Computed values

[PBEsol] Sc2GaN3 (10-10) surface [P-3m1], thickness t = 5.4 Å: calculated minimum direct band gap = 2.109 eV
[LDA] Sc3InN4 [I4/mmm], (100) surface, 11.3 Å film: calculated minimum direct band gap = 1.138 eV
[HSEsol] PbF2 [P212121]: calculated minimum direct band gap = 5.546 eV [lab value: PbF2 (Fm-3m): band gap = 5.84 eV (298 K, reflectance)]
[PBE+D3] Mg2SnSiN4 [I-4]: calculated minimum direct band gap = 2.613 eV
[PBE0@PBE] MgZnO2 [R-3m]: calculated minimum direct band gap = 5.251 eV [lab value: MgZnO2 (alloy, P63mc): band gap = 4.5 eV (film)]
[PBE0@PBE] KSbS2 [C2/c], (001) surface, 14.6 Å film: calculated minimum direct band gap = 2.768 eV [lab value: bulk KSbS2 (C2/c): band gap = 1.67 eV (polycrystal, 300 K, database entry flagged as not calculated)]
[HSE06@PBE] zinc-blende SiGe [F-43m], (110) surface, 7.9 Å film, hydrogen-capped: calculated minimum direct band gap = 1.852 eV
[HSE06@PBE] Mg3P2 (11-20) surface [P-3m1], thickness t = 8.3 Å: calculated minimum direct band gap = 1.618 eV [lab value: bulk Mg3P2 (Ia-3): band gap = 1.6 eV (approximate value)]
[LDA] InGaSe2 [P-3m1]: calculated minimum direct band gap = 0.206 eV
[PBEsol] Ge3Sn [P-3m1], (10-10) surface, 14.4 Å film, hydrogen-capped (remark: doubtful: the gap is so narrow that the bands may be crossed or inverted): calculated minimum direct band gap = 0.122 eV
[LDA] Hf3Se5S [P31m], free-standing 2D crystal, 1L: calculated minimum direct band gap = 1.424 eV
[r2SCAN] PbSbAsO6 [P312], (11-20) surface, 10.4 Å film: calculated minimum direct band gap = 2.897 eV
[HSE06@PBE] Rb2BrI [P4/mmm], (110) surface, 10.6 Å film: calculated minimum direct band gap = 5.018 eV
[r2SCAN] CdZn3O4 [P3m1]: calculated minimum direct band gap = 0.584 eV [lab value: CdZn3O4 (alloy, P63mc): band gap = 2.46 eV (film, near-band-edge luminescence)]
[HSE06@PBE] Al2GaP2As [P3m1]: calculated minimum direct band gap = 2.464 eV
[HSE06+D3(BJ)] rhombohedral BiI3 [R-3], free-standing 2D crystal, 2 layers thick: calculated minimum direct band gap = 3.156 eV [lab value: bulk BiI3 (R-3): smallest direct gap = 1.96 eV (single crystal, spectroscopic ellipsometry)]
[HSE06] Pb5SSe4 [Immm]: calculated minimum direct band gap = 0.899 eV
[PBEsol] LaScO3 (10-10) surface [P63/mmc], thickness t = 6.5 Å: calculated minimum direct band gap = 3.662 eV [lab value: bulk LaScO3 (Pnma): band gap = 6.0 eV (onset of optical conductivity)]
[HSE06@PBE] WMoTe4 [Cm]: calculated minimum direct band gap = 1.505 eV
[r2SCAN] Bi2Te2Se [R-3m], sheet, 2 layers: calculated minimum direct band gap = 0.720 eV [lab value: bulk Bi2Te2Se (kawazulite, rhombohedral tetradymite-type, R-3m): band gap = 0.3 eV (single crystal, 295 K, infrared reflectance with Kramers-Kronig analysis)]
[PBE0@PBE] HfSnS4 [Imma], (110) surface, 10.3 Å film: calculated minimum direct band gap = 2.709 eV
[r2SCAN+D4] Sb2S3 [Pnma]: calculated minimum direct band gap = 1.345 eV [lab value: smallest direct gap = 1.72 eV (single crystal, direct, optical absorption)]
[PBE+D3] MgH4ZnO4 [P2/m]: calculated minimum direct band gap = 3.254 eV
[SCAN] SnGeSe2 [Pmc21], free-standing 2D crystal, 3 layers thick: calculated minimum direct band gap = 0.793 eV
[HSE06] ferroelectric LiNbO3 [R3c], (11-20) surface, 5.1 Å film: calculated minimum direct band gap = 4.995 eV [lab value: bulk LiNbO3 (R3c): smallest direct gap = 4.3 eV (single crystal, 298 K, direct transition)]
[HSE06@PBE] SnSSe [Pm], sheet, 1 layer: calculated minimum direct band gap = 1.643 eV
[GLLB-SC] Hg3AsSe4I [P63mc], free-standing 2D crystal, 1L: calculated minimum direct band gap = 3.048 eV
[r2SCAN] CsI (001) surface [Fm-3m], thickness t = 15.6 Å: calculated minimum direct band gap = 4.510 eV [lab value: bulk CsI (Pm-3m): band gap = 6.14 eV (9 K, three-photon spectroscopy)]
[r2SCAN] rhombohedral BN: calculated minimum direct band gap = 5.330 eV [lab value: BN (hexagonal (layered), P63/mmc): smallest direct gap = 6.42 eV (film, 300 K, photocurrent excitation spectroscopy)]
[PBEsol] HfTiO4 (010) surface [Pc], thickness t = 10.0 Å: calculated minimum direct band gap = 2.976 eV
[HSE06@PBE] ZrSiO4 (110) surface [F-43m], thickness t = 11.7 Å: calculated minimum direct band gap = 2.901 eV
[LDA] LiSi2N3 [Cmc21]: calculated minimum direct band gap = 5.539 eV